Calculated properties

monoclinic CoNiSb6 (C2/m, no. 12), -2% biaxial strain in the (001) plane | DFT-PBEsol | density of states within about 0.4 eV of the Fermi level 0.389 states/eV per atom | energy relative to the unstrained cell 9.640 meV/atom | mean in-plane stress, positive in tension -3.459 GPa
BiSbSTe2 (R3m) | PBE+D3(BJ) | lowest optical phonon at the zone centre (negative if imaginary) 42.88 cm⁻¹
trigonal ordered Hf0.2Ti0.8Se2 (P-3m1, no. 164), at 3 GPa | GFN1-xTB (tight binding) (remark: doubtful: it relaxed to a cell whose proportions differ from the given one's by over 8%) | density of states within about 0.4 eV of the Fermi level 0.938 states/eV per atom
monoclinic Co3NiGeSi3 (Pm, no. 6) | revPBE | volume 12 Å³ per atom
orthorhombic ZrSiO4 (Cmmm, no. 65) | DFT-PBE | shear modulus (Hill average) 121.0 GPa | Young's modulus (Hill average) 309.0 GPa; vs experiment: ZrSiO4 (I41/amd): shear modulus = 109.3 GPa (single crystal, 295 K, Voigt-Reuss-Hill average of measured adiabatic elastic constants); ZrSiO4 (phase not stated): Young's modulus = 195 GPa (298 K)
LiAsO3 (R-3c), +1% biaxial strain in the (0001) plane | RPBE (remark: doubtful) | hole mass (harmonic mean over directions) 1.622 m_e
orthorhombic TiNbVN3 (Imm2, no. 44), +3% biaxial strain in the (100) plane | MACE-MPA-0 (machine-learned potential) | energy relative to the unstrained cell 20.93 meV/atom | mean in-plane stress, positive in tension 11.10 GPa
cubic Mn6FeCu (Pm-3, no. 200) | PET-OMat-S (machine-learned potential) | bulk modulus 119 GPa
CdZnSe2 (P63mc) | DFT-r2SCAN | volume 26 Å³ per atom
cubic CuPt7 (Fm-3m, no. 225), +1% uniaxial strain along [110] | DFT-PBEsol | density 20.20 g/cm³ | mean distance to the nearest neighbour 2.741 Å | shortest distance from Pt to its first shell of neighbours 2.741 Å | longest distance from Pt to its first shell of neighbours 2.774 Å | mean transverse strain -0.353 %; vs experiment: unstrained CuPt7 (kitagohaite, Ca7Ge type, Fm-3m): density = 19.958 g/cm³ (calculated from X-ray cell)
monoclinic In3Ga2AlSb6 (Cm, no. 8) | PBEsol+D3(BJ) (remark: doubtful: it includes the strain energy of another functional's geometry) | formation energy 0.0 eV per atom
rhombohedral LaScB2O6 (R-3, no. 148), +1.5% uniaxial strain along [11-20] | DFT-r2SCAN | theoretical smallest direct gap 5.231 eV
SiGe7 (Cm), at 2 GPa | DFT-r2SCAN | theoretical band gap 0.3 eV
HfTiO4 (I-4m2), -2% biaxial strain in the (100) plane | DFT-PBE | lattice constant c 9.960 Å | density 6.335 g/cm³ | mean distance to the nearest neighbour 1.976 Å | shortest distance from Hf to its first shell of neighbours 2.003 Å | longest distance from Hf to its first shell of neighbours 2.187 Å | strain normal to the (100) plane 1.558 %; vs experiment: unstrained HfTiO4 (Pbcn): density = 7.21 g/cm³
rhombohedral Ag3SBr (R3, no. 146) | DFT-PBEsol (remark: without LO-TO splitting) | highest zone-center phonon 270 cm⁻¹
MnFe3 (P4/mmm), +1% biaxial strain in the (110) plane | RPBE | magnetic moment 1.9 μB per atom
cubic Cs2LiGaCl6 (Fm-3m, no. 225), at 4 GPa | PBE0 | theoretical band gap 4.9 eV
trigonal GaAlAsSb (P3m1, no. 156), +5.4% shear strain between [1-100] and [0001] | DFT-PBEsol | mean distance to the nearest neighbour 2.517 Å | shortest distance from Sb to its first shell of neighbours 2.599 Å | longest distance from Sb to its first shell of neighbours 2.648 Å
cubic PbFCl (F-43m, no. 216) | DFT-HSE06 | theoretical smallest direct gap 5.223 eV; vs experiment: PbFCl (P4/nmm): band gap = 5.2 eV (single crystal, reflection spectroscopy)
CuAu-ordered In0.5Ga0.5P | PW91 (remark: without LO-TO splitting) | highest zone-center phonon 326 cm⁻¹; vs experiment: In0.5Ga0.5P (alloy, F-43m): highest zone-centre phonon = 372 cm⁻¹ (infrared transmission)
rutile NiF2 (P4_2/mnm, no. 136) | DFT-PBEsol | density 4.929 g/cm³ | mean distance to the nearest neighbour 1.981 Å | lattice constant a 4.629 Å | lattice constant c 3.041 Å | mean distance from the Ni site to its 6 nearest neighbours 1.991 Å; vs experiment: density = 4.72 g/cm³ (pycnometry in benzene), a = 4.651, c = 3.084 Å (tetragonal)
tetragonal Ba2AlTaO6 (P4/mmm, no. 123), -2% biaxial strain in the (100) plane | vdW-DF-C09 | electron effective mass 0.40 electron masses
orthorhombic Co2RuNi (Cmmm, no. 65) | MACE-MPA-0 (machine-learned potential) | lowest optical phonon at the zone centre (negative if imaginary) 80.02 cm⁻¹
tetragonal ordered Ga0.8Al0.2As (I-4, no. 82), -2.4% biaxial strain in the (001) plane | DFT-PBEsol | hole mass (harmonic mean over directions) 0.113 m_e | mean in-plane stress, positive in tension -2.912 GPa